ordered In₀.₂Ga₀.₈N [R3m], Zn on the Ga site (Zn_{Ga}) (site 2 of 4), sublattice concentration 1/12
functional: PBE
substitution energy E_sub: 2.18 eV

ordered SnMg₀.₇₅Cd₀.₂₅O₂, freestanding sheet
functional: WC
remark: doubtful: it includes the strain energy of another functional's geometry
heat of formation: -1.53 eV/atom

ordered In₀.₅Al₀.₅N(010) surface [Pmc2₁], 5.8 Å thick layer
functional: PBE0@PBE
ionization energy: 6.34 eV

ordered Sc₀.₂₅Ga₀.₅Al₀.₂₅N [P3m1], neutral vacant Al site (Va_{Al}), simulation box of 32 atoms
functional: PBE
mean radial shift ⟨Δr⟩ of the defect's first neighbours (negative if inward): 0.252 angstrom
largest displacement of a host atom: 0.274 angstrom

ordered Cd₀.₅Mg₀.₅Al₁.₅Ga₀.₅O₄ [R3m]
functional: r2SCAN+D3(BJ)
remark: doubtful: it includes the strain energy of another functional's geometry
heat of formation: -2.76 eV/atom

Ga₂NAs [P-4m2], neutral Ga antisite on the As site (Ga_{As}), simulation box of 32 atoms
functional: PBE+D3(BJ)
remark: doubtful: the moment doesn't fit the electron count, so bands are partly filled on this k-mesh
cell spin magnetic moment: 0.740 Bohr magnetons
maximum atom-resolved spin moment: 0.162 Bohr magnetons

Si₄C₃Sn [Cm]
functional: GFN1-xTB (tight binding)
density of states within about 0.4 eV of the Fermi energy: 0.119 states/eV per atom

RuVCN [P3m1], Sb on the vanadium site (Sb_{V}) (next to 6 N), sublattice concentration 1/8
functional: r2SCAN
remark: doubtful: the average over energy may be far from the value at the Fermi level itself, and can even change the other way
density of states within about 0.4 eV of the Fermi energy: 0.587 states/eV per atom

zinc-blende cadmium telluride [F-43m]
functional: vdW-DF-C09
cell volume per atom: 34.5 Å^3/atom
expt.: volume 34.01 Å³/atom (diffraction)

TiMoSi₂ [Pmn2₁], neutral vacant Si site (Va_{Si}) (next to 3 Mo, 2 Si and 4 Ti), 32-atom supercell, referenced to the pure elements
functional: r2SCAN
remark: doubtful: it includes the strain energy of another functional's geometry
ΔE_f: 2.26 eV

Na₂CuInP₂ [P-4m2]
functional: PET-OMat-S (machine-learned potential)
heat of formation: -0.27 eV/atom

ordered In₀.₅Ga₀.₅S, neutral vacant In site (Va_{In}) in a sheet, 36-atom supercell, referenced to the pure elements
functional: r2SCAN
ΔE_f: 3.12 eV

ordered SnS₁.₅Se₀.₅ [Imm2], P on the S site (P_{S}) (site 3 of 3), sublattice concentration 1/12
functional: r2SCAN
cell spin magnetic moment: 0.998 Bohr magnetons
maximum atom-resolved spin moment: 0.318 Bohr magnetons

Al₄Sb₃N [P-43m]
functional: PBEsol
cell volume per atom: 23.2 Å^3/atom

ZrTiSi2 [Pmn21], (100) surface, 3.7 Å film
functional: LDA
remark: doubtful: it includes the strain energy of another functional's geometry
γ_surf: 2.31 J/m2

CdZn₂SeTe₂ [P3m1]
functional: PET-MAD-S 1.6 (machine-learned potential)
softest optical mode frequency at q = 0 (negative if unstable): 31.22 cm-1

ordered Sn₀.₅Ge₀.₅Sb₂Te₄ [Cm], freestanding sheet, 1L
functional: PBE+D3(BJ)
remark: doubtful
conduction band minimum below the vacuum level: 4.71 eV

Li₄TaBiNb₂O₁₂ [R3]
functional: PBEsol
cell volume per atom: 10.7 Å^3/atom

ordered In₀.₇₅Ga₀.₂₅Se [P2₁/m], freestanding sheet, N = 2 layers
functional: PBE+D3(BJ)
nearest-neighbor distance averaged over all atoms: 2.588 angstrom
vertical height h between the lowest and highest atoms: 13.66 angstrom
mean interlayer distance: 8.345 angstrom

In3SbBi2 [P3m1], Ge substituting for In (next to 1 Bi and 3 Sb), 16.7% Ge
functional: revPBE+D3
density of states within about 0.4 eV of the Fermi energy: 0.170 states/eV per atom

ordered Hf₀.₅Zr₀.₅S₂ [P-3m1], I on the S site (I_{S}) (site 3 of 4), sublattice concentration 1/24
functional: HSE06
remark: doubtful
theoretical width of the largest electronic gap close to E_F: 1.173 eV
cell spin magnetic moment: 0.500 Bohr magnetons
maximum atom-resolved spin moment: 0.116 Bohr magnetons

In3GaP4 [Pm]
functional: r2SCAN
unit-cell parameter a: 6.721 angstrom
b: 4.082 angstrom
lattice constant c: 7.088 angstrom
ρ_calc: 4.595 g/cm³
nearest-neighbor distance averaged over all atoms: 2.461 angstrom
conventional unit cell angle β: 90.01 °

ordered Ge₁.₅SnSi₀.₅N₄ [C2]
functional: PBE
theoretical bandgap: 1.08 eV

Sc2Ge2Te5 [P-3m1], In substituting for Ge, 1 in 8
functional: PET-OMat-S (machine-learned potential)
remark: doubtful: it includes the strain energy of another functional's geometry
substitution energy E_sub: -0.73 eV

Co3Ir [P63/mmc]
functional: PBE
unit-cell parameter a: 5.139 angstrom
lattice constant c: 4.122 angstrom

ordered HfZr₀.₅Ti₁.₅CN₂ [Amm2]
functional: PBE
average distance from Ti to its 6 nearest neighbors: 2.220 angstrom

Hf₄N₃ [I4/mmm]
functional: PBE
heat of formation: -1.49 eV/atom

rhombohedral aluminium carbide, P on the C site (P_{C}) (5-fold site), sublattice concentration 1/12
functional: PBE0
remark: doubtful
cell spin magnetic moment: 0.500 Bohr magnetons
maximum atom-resolved spin moment: 0.015 Bohr magnetons

InGa₂AsSb₂ [P3m1]
functional: r2SCAN+D4
density of states within about 0.2 eV of the Fermi energy: 0.060 states/eV per atom

silicon, freestanding sheet
functional: LDA
theoretical bandgap: 0.00 eV

NaBiSSe [R3m]
functional: PET-OMat-S (machine-learned potential)
remark: without LO-TO splitting
maximum zone-center phonon frequency (no LO-TO splitting): 218 cm-1

ordered Cd₀.₅Zn₀.₅S₀.₅Se₀.₅(11-20) surface [R3m], 6.0 Å thick layer
functional: PBE+D3(BJ)
remark: doubtful: it includes the strain energy of another functional's geometry
γ_surf: 0.57 J/m2